Computed values

Ti4Pd4Zn (space group I4/mmm) was studied in r²SCAN, where its cell volume per atom equals 15.3 Å³/atom. GaPtTiLi (space group P4/nmm) was studied in PET-OMAD-S (machine-learned potential), where its cell volume per atom equals 14.7 Å³/atom. Within PBEsol, In4Ti2Dy (space group I4/mmm) is found to have a cell volume per atom of 21.3 Å³/atom. VSe2 (space group P-6m2) was studied in HSE06+D3, where its cell volume per atom equals 20.4 Å³/atom. Within r²SCAN, Rh3Ta (space group P63/mmc) is found to have a cell volume per atom of 14.4 Å³/atom. Experiment gives Rh3Ta (Pm-3m) a volume of 14.38 Å³/atom (diffraction). SnAu3 (space group Cmcm) was studied in PET-OMat-S (machine-learned potential) (remark: doubtful: it relaxed to a cell whose proportions differ from the given one's by over 8%), where its cell volume per atom equals 20.7 Å³/atom. L12 FeNi3 (space group Pm-3m) was studied in EAM (force field), where its cell volume per atom equals 10.4 Å³/atom. Experiment gives it a volume of 11.14 Å³/atom (diffraction). CoIrGe2 (space group Fm-3m) was studied in r²SCAN, where its cell volume per atom equals 13.7 Å³/atom. Within PBEsol, TaNbNiSi2 (space group Cm) is found to have a cell volume per atom of 13.9 Å³/atom. Within PBEsol, Ni3IrB2 (space group C2/m) is found to have a cell volume per atom of 10.1 Å³/atom. Within HSE06, zircon-type ScVO4 (space group I41/amd) is found to have a cell volume per atom of 11.7 Å³/atom. Measurements on it find a volume of 11.79 Å³/atom (296 K, diffraction). Si8P7N (space group Cm) was studied in r²SCAN, where its cell volume per atom equals 19.2 Å³/atom.